PET-MAD-S 1.6 (machine-learned potential) predicts that Ag₃AsSe₃ (space group R3c, rhombohedral) (at a pressure of 3 GPa) has a volume of 21.8 Å³/atom. In the lab, Ag3AsSe3 (R3c) at ambient pressure shows a volume of 23.06 Å³/atom (diffraction). PET-MAD-S 1.6+D3(BJ) (machine-learned potential) predicts that GaAl₅As₆ (space group P3m1, trigonal) has a formation energy of -0.56 eV/atom. PET-OMat-S+D3(BJ) (machine-learned potential) gives InGaS₂ (space group P-6m2, hexagonal) a volume of 23.8 Å³/atom. HSE06@PBE gives GaAl3N4 (space group P3m1) a calculated band gap of 4.71 eV. In the lab, GaAl3N4 (alloy, P63mc) shows a band gap of 5.2 eV (film, doped, 295 K, photoluminescence). PBE gives ZnTlAlO₄ (space group R3m, rhombohedral) an electron effective mass of 0.20 m_e. rSCAN gives AuCu₅Sn₆ (space group P-3m1, trigonal) (remark: doubtful: it includes the strain energy of another functional's geometry) a formation energy of -0.01 eV/atom. PET-OMat-S (machine-learned potential) gives Mn₂HgSi (space group P4/mmm, tetragonal) a lowest optical phonon at the zone centre (negative if imaginary) of 75.44 cm⁻¹. r2SCAN gives marcasite FeTe₂ a volume of 21.2 Å³/atom. Measurements on FeTe2 (Pnnm) find a volume of 21.44 Å³/atom (diffraction). PBE predicts that Ti₃ZrO₈ (space group Pm, monoclinic) has a volume of 18.0 Å³/atom. PBEsol gives Ge3Si5 (space group P3m1) a volume of 21.1 Å³/atom. HSE06@PBE predicts that LaLuO₃ (space group P3m1, trigonal) (under uniaxial strain of +0.8% in the [0001] direction) has a calculated smallest direct gap of 6.047 eV. When unstrained LaLuO3 (perovskite, Pnma) is measured, the optical gap is 5.6 eV. PBEsol predicts that Fe₂PtNi₂ (space group Cm, monoclinic) has a density of states within about 0.2 eV of the Fermi level of 0.904 states/eV per atom, a spin polarisation near the Fermi level of -55.52 % and a largest spin moment on one atom of 2.652 μB.